| Compound | Space group | Case | Method | Result | observed |
|---|---|---|---|---|---|
| Co6 La12 Tl1 | Im-3 | - | r2SCAN | calculated band-gap energy 0.00 eV | - |
| Mn1 Sn1 Te4 Tl2 | I-42m | - | HSE06 | volume per atom 33.4 Å³ per atom | volume = 31.72 Å³/atom (175 K, diffraction) |
| CoIn2 | Fddd | - | PBEsol | calculated density 9.04 g/cm3; E_compound − E_competing phases 39 meV per atom; electronic density of states at the Fermi level N(EF) 0.76 per eV per atom | density = 8.68 g/cm³ (CuMg2 type) |
| Ba1 Hg8 | C2/m | - | r2SCAN | volume per atom 28.4 Å³ per atom | - |
| scheelite-type KTcO₄ | - | - | HSE06 | calculated band-gap energy 4.77 eV | - |
| Co6 Fe5 Ge1 | Immm | (100) slab | r2SCAN | E_surf 2.45 J m⁻² | - |
| pyrite-type RuS₂ | Pa-3 | - | the RPA on formation and cohesion (on r²SCAN's orbitals) | RPA cohesive energy 4.68 eV atom⁻¹; RPA-calculated E_form -0.66 eV atom⁻¹ | cohesive energy = 4.88 eV per atom, formation enthalpy = -205.9 kJ/mol, or -0.7113 eV/atom (298 K) |
| Mn1 S4 Sn1 Sr1 | Fdd2 | - | r²SCAN+rVV10 | incompressibility 40 GPa | - |
| Co1 Fe1 Mn2 P2 | Pmc2₁ | - | r2SCAN | calculated band-gap energy 0.00 eV | - |
| NH4Fe(SO4)2 | R3 | - | r²SCAN+U+rVV10 | elastic shear modulus 30 GPa; modulus of elasticity in tension 71 GPa | - |
| B12 Be1 C2 | R-3m | spin-restricted | r2SCAN | incompressibility 228 GPa | - |
| Ce1 Pt1 Sb1 | F-43m | - | r2SCAN | elastic shear modulus 35 GPa; modulus of elasticity in tension 95 GPa | - |